Computed values

The (110) surface plane of CoMnNbHf in F-43m (4.3 Å thick layer) was studied in r2SCAN meta-GGA, where its electronic density of states near the Fermi level (within about 0.2 eV) equals 0.862 states/eV per atom, its electron spin polarization in an energy window around E_F equals -44.25 % and its maximum site-projected spin moment equals 3.157 Bohr magnetons.
Within r2SCAN meta-GGA, HfGa2-type Al2Ti is found to have an atomic volume of 15.7 A^3/atom. As measured, Al2Ti (Cmmm) has a volume of 16.09 Å³/atom (diffraction).
VIr2Te6 in C2/m was studied in DFT (PBEsol), where its E_form equals -0.28 eV per atom.
Within r2SCAN meta-GGA, ordered Ta0.5Nb0.5As1.75P0.25 in P1 is found to have a bulk modulus B of 143 GPa.
Within AK13, ruthenium substituting for silicon in K2NiF4-type calcium orthosilicate in I4/mmm (sublattice concentration 1/5) is found to have a M_tot per cell of 2 Bohr magnetons and a maximum site-projected spin moment of 1.428 Bohr magnetons.
Within DFT-LDA, lead substituting for arsenic in Fe2SrPAs in I4mm (sublattice concentration 1/5) is found to have an electronic density of states near the Fermi level (within about 0.4 eV) of 0.751 states/eV per atom.
The (11-20) surface of LaPtAs in P-6m2 (10.8 Å film) was studied in N12, where its γ_surf equals 1.16 J/m^2.
Within HSE06 hybrid DFT, the (010) surface plane of Ca5SrO6 in C2/m (15.4 Å thick layer) is found to have an EA of 1.17 eV.
Within AM05, phosphorus substituting for carbon in cubic dititanium carbide (x_P = 25%) is found to have an electronic density of states near the Fermi level (within about 0.4 eV) of 0.782 states/eV per atom.
Within DFT (PBEsol), the (101) surface of CaCu4Zn4 in I4/m (3.8 Å film) (remark: doubtful) is found to have an electronic density of states near the Fermi level (within about 0.2 eV) of 0.292 states/eV per atom.
Within DFT (PBEsol), antimony substituting for aluminum in purple plague (gold dialuminide) (sublattice concentration 1/16) is found to have a substitution energy of 1.12 eV.
Within DFT (PBEsol), Ir2MgO6 in P4_2/mnm is found to have an E_form of -1.28 eV per atom.
Neutral interstitial selenium in ZnAl2Se4 (zinc aluminum selenide) in P-42m (56-atom supercell) was studied in HSE06 hybrid DFT, where its computed largest E_g near the Fermi energy equals 2.554 eV and its computed occupied-unoccupied gap equals 2.554 eV. In experiments on undoped ZnAl2Se4 (I-4), the band gap is 3.5 eV (single crystal, 298 K).
Tin substituting for gallium (14-fold site) in Ga2CuRh4Y in P4/mmm (sublattice concentration 1/8) was studied in DFT (PBEsol), where its substitution energy equals -0.22 eV.
Within DFT (PBEsol), La4Rh4InGa in C2/m is found to have an atomic volume of 21.9 A^3/atom.
BaY2Ag3 in P4/mmm was studied in r2SCAN meta-GGA, where its unit cell dimension a equals 3.757 Å, its c-axis lattice parameter equals 11.32 Å, its crystallographic density D_x equals 6.636 g/cm^3, its average nearest-neighbor distance ⟨d_NN⟩ equals 3.163 Å and its shortest nearest-neighbor distance equals 3.052 Å.
The (110) surface plane of AlNiRhMn in F-43m (8.3 Å thick layer) was studied in r2SCAN meta-GGA, where its computed bandgap energy equals 0.00 eV.
Within DFT-LDA, AgCuPd6Ca8 in Fmm2 is found to have an electronic density of states near the Fermi level (within about 0.4 eV) of 0.368 states/eV per atom.
The (101) surface plane of ordered Sr0.5Ca1.5Zn in P4/mmm (14.3 Å thick layer) was studied in DFT (PBEsol), where its γ_surf equals 0.73 J/m^2.
InZn3Co4Ir4Hf4 in P-43m was studied in DFT (PBEsol), where its electronic density of states near the Fermi level (within about 0.4 eV) equals 0.438 states/eV per atom, its electron spin polarization in an energy window around E_F equals 20.51 % and its maximum site-projected spin moment equals 0.389 Bohr magnetons.
V2Ta3S8 in C2/m was studied in DFT (PBEsol), where its computed bandgap energy equals 0.00 eV.
Within HSE06 hybrid DFT, silver substituting for aluminum in AlB2 (aluminium diboride) in P6/mmm (sublattice concentration 1/24) (remark: doubtful) is found to have a substitution energy of 2.05 eV.
PdHf2H2 in I4/mmm was studied in DFT (PBEsol), where its E_form equals -0.59 eV per atom.
The (100) surface plane of BiCaO2I in I4mm (9.9 Å thick layer) was studied in DFT-LDA, where its ionization potential equals 4.51 eV.